Computed values

When AgHg₂AlSe₄ (I-42m, no. 121) is calculated with PBEsol (remark: doubtful: two programs disagree under PBEsol), the directionally averaged lattice thermal conductivity κL at 300 K is 0.675 W m⁻¹ K⁻¹, the basal-plane (⊥ c) lattice thermal conductivity at T = 300 K is 0.716 W m⁻¹ K⁻¹, the c-axis lattice thermal conductivity at 300 K is 0.594 W m⁻¹ K⁻¹ and the orientation-averaged phonon thermal conductivity at 300 K for isotopically pure material is 0.676 W m⁻¹ K⁻¹.
When MgY₃N (Pm-3m, no. 221) is calculated with PBEsol, the Poisson's ratio (Hill) is 0.230, the longitudinal wave speed cL in a polycrystal is 5.668 km s⁻¹, the aggregate shear-wave velocity VS is 3.357 km s⁻¹ and the Debye temperature from elastic constants is 392.5 K.
We ran WC on PbSn₃Se₂S₂ (Cmmm, no. 65) and found that its volume per atom is 26.1 Å³/atom.
We ran r²SCAN on PtSi (P4/nmm, no. 129) (remark: without LO-TO splitting) and found that its ω_max(Γ) is 392 cm^-1.
We ran PET-MAD-S 1.6 (machine-learned potential) on LaLuAg2Cu2Zn6 (Imm2) and found that its shear modulus (VRH average) is 37.28 GPa, its VRH-averaged elastic modulus E is 98.00 GPa, its Γ-point frequency of the computational cell's topmost phonon branch is 231.3 cm^-1, its mixing enthalpy with respect to P-6m2 LaAgCuZn₃ and P-6m2 LuAgCuZn₃ is 5.767 meV per atom, its Poisson's ratio (Hill) is 0.314 and its longitudinal wave speed cL in a polycrystal is 4.021 km s⁻¹.
When CsKS (P4₂/mmc, no. 131) (on the lattice of CsRbS) is calculated with M08-SO, the computed direct gap Eg,dir is 3.771 eV.
When Sr₂SiS₄ (Ama2, no. 40) is calculated with HSE06, the computed band gap is 4.43 eV. Experiment gives Sr2SiS4 (monoclinic P21/m) a band gap of 4.35 eV (powder, diffuse reflectance).
When SrAg₂SiS₃Se (P1, no. 1) is calculated with HSE06, the lowest zone-center optical phonon frequency (negative if imaginary) is 26.86 cm^-1.
We ran r²SCAN on BaSeBr (Immm, no. 71) and found that its average electron effective mass is 0.55 m_0.
We ran r²SCAN on wurtzite CdS (+2% uniaxial strain along [11-20]) and found that its computed direct gap Eg,dir is 1.575 eV. Experimentally, unstrained CdS (wurtzite, P63mc) has a band gap of 2.42 eV (at Γ).
We ran sX-LDA on CdNiC₂O₆ (R-3, no. 148) (+2% biaxial strain in the (0001) plane, other dimensions held) and found that its max. atomic spin moment ms is 1.850 μ_B.
When CsH2I (Pmmn) is calculated with GW (G₀W₀@LDA), the computed direct gap Eg,dir is 6.612 eV.
When ordered Ga₀.₇₅Al₀.₂₅P₀.₂₅As₀.₇₅ (Amm2, no. 38) (-0.75% biaxial strain in the (001) plane) is calculated with PET-OMAD-S+D3(BJ) (machine-learned potential), the elastic strain energy is 0.799 meV per atom and the average in-plane normal stress (+ tensile, − compressive) is -0.802 GPa.
When Cs₂SrPbBi₂ (P-4m2, no. 115) is calculated with HSE12, the bulk modulus B is 15 GPa.
When B3AlN3As (Cm) is calculated with HISS, the shear modulus (VRH average) is 197.1 GPa, the VRH-averaged elastic modulus E is 470.1 GPa, the Poisson's ratio (Hill) is 0.193, the Vickers hardness (empirical model) is 29.76 GPa, the longitudinal wave speed cL in a polycrystal is 11.04 km s⁻¹ and the aggregate shear-wave velocity VS is 6.810 km s⁻¹.
We ran r²SCAN on Ti₅Si (R32, no. 155) and found that its E_f is -0.32 eV per atom.